Q: What does DFT-PBEsol give for monoclinic TiTaW2N4 in P2/m (at 2.5 gigapascals)?
A: The volume is 9.9 Å^3/atom.

Q: What does DFT-PBE give for HfTi2SiO8 in C2/m (+2% biaxial strain in the (001) plane, other dimensions held)?
A: The mean nearest-neighbor separation is 1.907 angstrom, the d_min(Si–first shell) is 1.812 angstrom and the longest Si–X distance (X = first-shell neighbor) is 1.958 angstrom.

Task: estimate the DFT (LDA) result for trigonal ordered WSe0.5Te1.5 in P3m1.
Answer: volume 22.7 Å^3/atom

Q: What does PW91 give for simple cubic Bi in Pm-3m (remark: doubtful)?
A: The electronic DOS in a window of about ±0.4 eV centered on the Fermi energy is 0.638 states/eV per atom.

Task: estimate the PET-MAD-S 1.6 (machine-learned potential) result for tetragonal CdPbAs2 in P-4m2.
Answer: E_form -0.06 eV atom⁻¹

Q: What does DFT-PBEsol give for In2AlP2As in Imm2 (-3% uniaxial strain along [010], other dimensions held) (remark: without LO-TO splitting)?
A: The ω_max(Γ) is 440 cm^-1.

Task: estimate the DFT-PBE result for orthorhombic AuAg9In2 in Cmmm (sheared by +2.25% between the [001] and [010] axes).
Answer: mean nearest-neighbor separation 2.931 angstrom, d_min(Ag–first shell) 2.909 angstrom and longest Ag–X distance (X = first-shell neighbor) 3.045 angstrom

Q: What does DFT-PBEsol give for monoclinic In3AuSn in Cm?
A: The volume is 24.5 Å^3/atom.

Q: What does DFT-r2SCAN give for rhombohedral Sn2WSiO8 in R3m?
A: The a-axis lattice constant is 5.829 angstrom, the unit-cell edge length c is 32.45 angstrom, the D_calc is 3.012 g/cc and the mean nearest-neighbor separation is 1.756 angstrom.

Q: What does SevenNet-0 (machine-learned potential) give for monoclinic Sn3S4Se2 in C2/m (C2/m atomic arrangement with 50% mixed pairs) (remark: doubtful: it includes the strain energy of another functional's geometry)?
A: The E_form is -0.35 eV atom⁻¹.

Q: What does r²SCAN+D3(BJ) give for trigonal InGa3Se3S in P3m1 (-1% biaxial strain parallel to (0001))?
A: The orientationally averaged effective hole mass (harmonic average) is 0.363 m0, the strain energy per atom is 2.030 meV per atom and the average of the two in-plane principal stresses (tension taken as positive) is -1.210 GPa.

Q: What does DFT-PBEsol give for tetragonal CaNb2O6 in P42/mnm (-3.6% biaxial strain parallel to (001))?
A: The volume is 11.9 Å^3/atom.
As measured, unstrained CaNb2O6 (Pbcn) has a volume of 12.41 Å³/atom (diffraction).

Q: What does PBE+D3(BJ) give for trigonal AlB2N3 in P-3m1?
A: The volume is 10.8 Å^3/atom.

Task: estimate the r²SCAN+rVV10 result for hexagonal MoVP2F2 in P-6m2.
Answer: volume 14.0 Å^3/atom

Q: What does DFT-PBE give for Ga5P3As2 in R3m (remark: without LO-TO splitting)?
A: The ω_max(Γ) is 362 cm^-1.

Task: estimate the DFT-r2SCAN result for MgHgZnTe3 in Cm.
Answer: E_form -0.59 eV atom⁻¹